Computed values

monoclinic Na$_{3}$InS$_{3}$ (C2/c) by r2SCAN+rVV10 -> ΔE$_{f}$ -1.2 eV atom⁻¹
cubic Mg$_{15}$PbC$_{8}$ (F-43m) by r2SCANh -> theoretical bandgap energy 0.0 eV
CaSc2S4 (Pnma) by r2SCAN -> atomic volume 21 Å³/atom; vs measured: volume = 20.63 Å³/atom (diffraction)
orthorhombic ScNiZn (Cmcm), (041) face, spin polarization neglected by r2SCAN+rVV10 -> electron work function 3.7 eV